{"compound": "SrCaF₄", "space_group": "P4/mmm, tetragonal", "method": "LDA", "computed band gap [eV]": 6.60}
{"compound": "Ni₂PdSn", "space_group": "I4/mmm, tetragonal", "system": "lattice fixed to that of Ni₂AuSn", "method": "HSE", "computed band gap [eV]": 0.00}
{"compound": "SnPb₅Si₂", "space_group": "I-4, tetragonal", "method": "HSE", "computed band gap [eV]": 0.00}
{"compound": "Na₂YBiTe₄", "space_group": "P2/m, monoclinic", "method": "HSE", "computed band gap [eV]": 1.91}
{"compound": "Ba₂RuRhGe₂", "space_group": "P-4m2, tetragonal", "system": "+1% uniaxial deformation along [100]", "method": "HSE", "computed band gap [eV]": 0.00}
{"compound": "CdBiO₂Cl", "space_group": "P2₁/m, monoclinic", "method": "PBE0", "computed band gap [eV]": 4.83}
{"compound": "In₃GaN₄", "space_group": "I-42m, tetragonal", "method": "LDA", "computed band gap [eV]": 0.00}
{"compound": "BiSbSTe₂", "space_group": "C2/m, monoclinic", "method": "HSE06+D3(BJ)", "remark": "doubtful: the gap is so narrow that the bands may be crossed or inverted", "computed band gap [eV]": 0.05}
{"compound": "RuGa₂", "space_group": "Fddd, orthorhombic", "system": "+0.75% biaxial strain parallel to (001)", "method": "HSE", "computed band gap [eV]": 0.65, "measured": "unstrained RuGa2 (Fddd): optical gap 0.85 eV (300 K, direct)"}
{"compound": "Nb₂V₃Al", "space_group": "R-3m, rhombohedral", "system": "+2.4% biaxial strain parallel to (11-20), zero out-of-plane strain", "method": "HSE12s", "computed band gap [eV]": 0.00}
{"compound": "hcp aluminum", "system": "-0.8% uniaxial deformation along [0001]", "method": "HSE", "computed band gap [eV]": 0.00, "measured": "unstrained Al (phase not stated): band gap 0 eV (a metal, no gap)"}
{"compound": "Mg₄SiSn", "space_group": "P4/mmm, tetragonal", "method": "rVV10", "computed band gap [eV]": 0.00}
{"compound": "α-zinc orthovanadate", "method": "PBEsol+DMFT", "computed band gap [eV]": 3.10, "measured": "band gap 2.96 eV (powder, UV-vis absorption edge with integrating sphere)"}
{"compound": "K2Na2SSe", "space_group": "P4mm", "method": "HSE", "computed band gap [eV]": 3.15}
{"compound": "CaHfGeO₅", "space_group": "C2/c, monoclinic", "system": "+3% biaxial strain parallel to (001)", "method": "RS-DDH+SOC", "computed band gap [eV]": 6.35}
{"compound": "Mg3CdS4", "space_group": "R-3m", "method": "HSE", "computed band gap [eV]": 2.86}
{"compound": "orthorhombic barium indate", "system": "+1.2% uniaxial deformation along [100]", "method": "B3LYP", "computed band gap [eV]": 2.49, "measured": "Ba2In2O5 (Ima2): optical gap 2.94 eV (at an unstated temperature, by diffuse reflectance spectroscopy, on a polycrystal)"}
{"compound": "Hg₂ZnSeTe₂", "space_group": "I-4m2, tetragonal", "method": "HISS", "computed band gap [eV]": 0.80}
{"compound": "CuHg₂As₂O₈", "space_group": "P-1, triclinic", "method": "B3LYP", "computed band gap [eV]": 3.50}
{"compound": "MoTeS4", "space_group": "P2/m", "system": "+3% biaxial strain in the (100) plane, other dimensions held", "method": "r2SCAN+rVV10", "computed band gap [eV]": 0.00}
{"compound": "Zn₂HgGe₃As₆", "space_group": "C2, monoclinic", "method": "HSE", "computed band gap [eV]": 0.00}
{"compound": "Cu₅InSb", "space_group": "P4/mmm, tetragonal", "method": "HSE", "computed band gap [eV]": 0.00}
{"compound": "La4N2S3", "space_group": "C2/c", "system": "+3% uniaxial strain along [010], other dimensions held", "method": "HSE", "computed band gap [eV]": 2.61}
{"compound": "lanthanum hafnate", "space_group": "C2/m, monoclinic", "system": "lattice fixed to that of La₂Ti₂O₇", "method": "HSE", "computed band gap [eV]": 5.33, "measured": "La2Hf2O7 (amorphous): optical gap 5.18 eV (film, indirect, as-grown, transmittance Tauc plot)"}